| crystal | space group | system | functional | remark | result | lab value |
|---|---|---|---|---|---|---|
| tetragonal NiPd3Fe4 | I4/mmm, No. 139 | (001) plane strained biaxially by +1.6% | PBEsol | - | theoretical band gap 0.00 eV | - |
| orthorhombic MnB4 | Pnnm, No. 58 | +2.25% axial strain in the [100] direction | PBEsol+DMFT | - | largest persistent d-electron local moment in the paramagnet 0.425 μ_B; max. d-shell μ_inst 1.800 μ_B; mass enhancement m*/m 1.750 | - |
| trigonal Al2YScO6 | P-3m1, No. 164 | - | SevenNet-l3i5+D3(BJ) (machine-learned potential) | - | lowest zone-center optical phonon frequency (negative if imaginary) 120.3 1/cm | - |
| Be3Hg3SeTe5 | P3m1 | -1% uniaxial strain along [0001] | MN12-SX | - | theoretical band gap 0.48 eV | - |
| monoclinic Ni2Co2Ti3ZrGe4 | Pm, No. 6 | pressurized to 4.5 GPa | HSE06 | - | DOS within ~0.4 eV of EF 0.438 states/eV per atom | - |
| orthorhombic PtNO2F6 | Cmmm, No. 65 | -1.6% axial strain in the [010] direction | r2SCAN+D3(BJ) | - | cell parameter a 6.564 Å; cell length b 6.767 Å; unit-cell parameter c 5.584 Å; density ρ 4.754 g cm⁻³; nearest-neighbor distance averaged over all atoms 1.671 Å; d_min(F–first shell) 1.892 Å | - |
| orthorhombic SnPb3Se3Te | Amm2, No. 38 | -3% (001) biaxial strain, out-of-plane dimension fixed | r2SCAN | - | R(589 nm) 57.98 %; RI at 589 nm 5.835; k (589 nm) 2.970; RI at 193 nm 0.941; k (193 nm) 1.504 | - |
| tetragonal Ru4Co5 | I4/mmm, No. 139 | - | PET-OMat-S (machine-learned potential) | - | C44 184.3 GPa; Poisson's ratio from the Hill-averaged bulk and shear moduli 0.203; polycrystalline longitudinal sound velocity 5.769 km/s; S-wave velocity of the polycrystalline material 3.522 km/s; elastic Debye temperature θD 505.4 K | - |
| CaPbSeS | P4mm | - | r2SCAN | without LO-TO splitting | maximum zone-center phonon frequency (no LO-TO splitting) 235 1/cm | - |
| cubic GeHfO3 | Pm-3m, No. 221 | pressurized to 9 GPa | BLYP | - | me* 0.29 m_0 | - |
| monoclinic Ga2F3 | C2/m, No. 12 | pressurized to 16 GPa | LDA | - | hole effective mass (harmonic mean over directions) 1.214 m_0 | - |
| tetragonal Pb7Ir2Ca | I4/mmm, No. 139 | - | HSE12s | - | mean atomic volume 25.9 Å3/atom | - |
| Ba2GaNbO6 | Fm-3m | - | HSE06 | - | mean atomic volume 13.0 Å3/atom | - |
| tetragonal Pd2Y2O5 | P42/m, No. 84 | keeping the Y2Co2O5 lattice | r2SCAN | - | theoretical band gap 1.77 eV | - |
| DyCuOSe | P4/nmm | -0.75% biaxial strain in the (100) plane | PBEsol | - | unit-cell parameter c 8.510 Å; density ρ 8.471 g cm⁻³; nearest-neighbor distance averaged over all atoms 2.346 Å; d_min(O–first shell) 2.225 Å; distance from oxygen to the furthest atom in its first coordination sphere 2.230 Å; out-of-plane strain normal to (100) 0.143 % | unstrained DyCuOSe (P4/nmm): a = 3.885, c = 8.701 Å (powder X-ray diffraction) |
| rhombohedral CoRuTi2Sb2 | R3m, No. 160 | - | SevenNet-0 (machine-learned potential) | - | C44 32.14 GPa; Poisson's ratio from the Hill-averaged bulk and shear moduli 0.393; polycrystalline longitudinal sound velocity 4.612 km/s; S-wave velocity of the polycrystalline material 1.937 km/s; elastic Debye temperature θD 246.9 K | - |
| Na2Cu2CaBi2 | R-3m | - | HSE06 | - | ΔEf -0.41 eV atom⁻¹ | - |
| chalcopyrite CuInS2 | I-42d | at 3 GPa | CHGNet 0.3.0+D3(BJ) (machine-learned potential) | - | mean atomic volume 20.0 Å3/atom | CuInS2 (I-42d) at ambient pressure: volume 21.04 Å³/atom (diffraction) |
| triclinic C10H22MgN4O16P4 | P-1, No. 2 | - | rVV10 | - | cell parameter a 7.257 Å; cell length b 8.588 Å; unit-cell parameter c 9.581 Å; density ρ 1.899 g cm⁻³; nearest-neighbor distance averaged over all atoms 1.187 Å; d_min(O–first shell) 0.979 Å | - |
| cubic SnAu2Mn | Fm-3m, No. 225 | -0.75% axial strain in the [111] direction | MS2 | - | magnetization M 1.07 Bohr magnetons per atom | - |
| monoclinic ordered Al1.5Ga0.5Se3 | Cm, No. 8 | +3% (001) biaxial strain, out-of-plane dimension fixed | HSE06 | - | theoretical band gap 3.03 eV | - |
| orthorhombic MnK2Se2 | Ibam, No. 72 | - | LDA | not the ground state | magnetization M 1.00 Bohr magnetons per atom | - |
| rhombohedral Ga3Co8Mn6Eu2 | R-3m, No. 166 | - | PBE+U | - | theoretical k-mesh bandgap (can be wider than the actual bandgap, values under 0.1 eV given as 0) 0.00 eV | - |
| orthorhombic Mo2TaZrS8 | Pmm2, No. 25 | (010) plane strained biaxially by +1% | r2SCAN+rVV10 | - | distance from zirconium to the furthest atom in its first coordination sphere 2.603 Å; out-of-plane strain normal to (010) -0.406 % | - |
| monoclinic Al6GaIn3As6Sb4 | C2, No. 5 | +2% uniaxial deformation along [100], cell otherwise fixed | r2SCAN | - | me* 0.08 m_0 | - |
| tetragonal BiGd2O2 | I4/mmm, No. 139 | (001) plane strained biaxially by +2% | r2SCAN | - | mean atomic volume 21.4 Å3/atom | - |
| Ge2H4O2SSe | Pc | at 1 GPa | rVV10 | - | theoretical minimum direct band gap 2.378 eV | - |
| Sr2Ru4CuSb3 | P-4m2 | - | SevenNet-l3i5 (machine-learned potential) | without LO-TO splitting | maximum zone-center phonon frequency (no LO-TO splitting) 221 1/cm | - |
| monoclinic VO2 | C2/m, No. 12 | - | r2SCAN | - | K0 157 GPa | VO2 (monoclinic M1, P21/c): bulk modulus 194 GPa (single crystal, 300 K, single-crystal XRD equation of state) |
| Li2HgSiSe3Te | Cc | - | r2SCANh | - | theoretical band gap 1.89 eV | - |
| orthorhombic HfAu2Cs2Se4 | C222, No. 21 | - | PBEsol | - | S-wave velocity of the polycrystalline material 1.500 km/s; elastic Debye temperature θD 160.4 K | - |
| rhombohedral Sb2Se2Te | R3m, No. 160 | - | rVV10 | - | C33 45.39 GPa; C44 23.99 GPa; Poisson's ratio from the Hill-averaged bulk and shear moduli 0.257 | - |